Computed values

Cu2 Sb1 Sc5 (space group I4/mcm)
functional: GGA-PBEsol
volume: 19.8 Å³/atom

B1 Ca1 Pd3 (space group Pm-3m), spin-restricted
functional: r2SCAN+rVV10
volume: 15.4 Å³/atom

Ba1 La2 O5 Zn1 (space group I4/mcm)
functional: r2SCAN meta-GGA
volume: 15.3 Å³/atom
experiment: volume = 15.37 Å³/atom (diffraction)

cubic spinel ZnGa2O4
functional: r2SCAN meta-GGA
volume: 10.4 Å³/atom